First-principles data

When rhombohedral Na5Sb2H (space group R3m) is calculated with r2SCAN, the formation energy is -0.44 eV per atom.
We ran r2SCAN on ScTaOs2 (space group Fm-3m) and found that its formation energy is -0.61 eV per atom.
When orthorhombic Zr2Be2SiB (space group Pmmm) (spin polarization neglected) is calculated with r2SCAN, the formation energy is -0.70 eV per atom.
We ran r2SCAN on Re2RuB (space group Cmc21) and found that its formation energy is -0.20 eV per atom.
When tetragonal MgCdSi2As4 (space group I-4) is calculated with r2SCAN+rVV10, the formation energy is -0.30 eV per atom.
When orthorhombic RaAu (space group Cmcm) is calculated with r2SCAN, the formation energy is -0.70 eV per atom.
We ran r2SCAN+rVV10 on tetragonal Sr7Tl6I2 (space group I4/mmm) and found that its formation energy is -0.78 eV per atom.
We ran r2SCAN+rVV10 on monoclinic Rb2MgGeBr6 (space group P21) and found that its formation energy is -1.49 eV per atom.
We ran HSE06 on tetragonal Ag2Te (space group P4/nmm) (spin polarization neglected) and found that its formation energy is -0.14 eV per atom. Measurements on Ag2Te (P21/c) find a formation enthalpy of -37.3 kJ/mol.
We ran r2SCAN on triclinic Hf3F11 (space group P1) and found that its formation energy is -3.93 eV per atom.
When HfWB2 (space group Amm2) is calculated with r2SCAN, the formation energy is -0.70 eV per atom.
When rhombohedral Ca4(SeO3)Se3 (space group R3m) is calculated with optB86b-vdW, the formation energy is -2.00 eV per atom.
When tetragonal La3HoO4Te2 (space group P4mm) is calculated with r2SCAN, the formation energy is -3.28 eV per atom.
When rhombohedral Hg3CrO6 (space group R3m) (spin polarization neglected) is calculated with r2SCAN+rVV10, the formation energy is -0.98 eV per atom.
When LaFe6Co6B6 (space group R-3m) is calculated with r2SCAN, the formation energy is -0.23 eV per atom.
We ran r2SCAN on Y2Ir3Al9 (space group Cmcm) and found that its formation energy is -0.95 eV per atom.
We ran PBEsol on Y3Au2 (space group P4/mbm) and found that its formation energy is -0.73 eV per atom.
When tetragonal Cu2InGaS4 (space group I-4) is calculated with r2SCAN, the formation energy is -0.68 eV per atom.
When trigonal ScZrAlB2 (space group P3m1) is calculated with r2SCAN, the formation energy is -0.69 eV per atom.
When monoclinic NaBeBO3 (space group C2/m) is calculated with r2SCAN+rVV10, the formation energy is -2.60 eV per atom.
When hexagonal LaPrCl6 (space group P-6) is calculated with r2SCAN+rVV10, the formation energy is -2.82 eV per atom.
We ran r2SCAN on tetragonal Li5Sr4Mg11P4 (space group P4/nmm) and found that its formation energy is -0.55 eV per atom.
When CaPtSi (space group P213) is calculated with r2SCAN+rVV10, the formation energy is -1.04 eV per atom.
When trigonal KIrTe2 (space group P-3m1) is calculated with r2SCAN, the formation energy is -0.66 eV per atom.
We ran r2SCAN on monoclinic Cs2AgGeCl5 (space group C2/m) and found that its formation energy is -1.49 eV per atom.
When scheelite-type PbMoO4 is calculated with r2SCAN, the formation energy is -1.97 eV per atom. In experiments on PbMoO4 (I41/a), the formation enthalpy is -1.817 eV/atom (wulfenite, 298.15 K).
We ran r2SCAN on CaInAl (space group P63mc) and found that its formation energy is -0.46 eV per atom.
When tetragonal TlInPb2 (space group P4/mmm) is calculated with r2SCAN, the formation energy is 0.01 eV per atom.
When tetragonal Y2ZnO4 (space group I4/mmm) is calculated with r2SCAN, the formation energy is -3.08 eV per atom.
When hexagonal La3CuSnS7 (space group P63) is calculated with r2SCAN, the formation energy is -1.79 eV per atom.
When hexagonal SrZn5 (space group P6/mmm) is calculated with r2SCAN, the formation energy is -0.24 eV per atom.
We ran r2SCAN+rVV10 on orthorhombic Rb2Au3Tl (space group Pmma) and found that its formation energy is -0.29 eV per atom.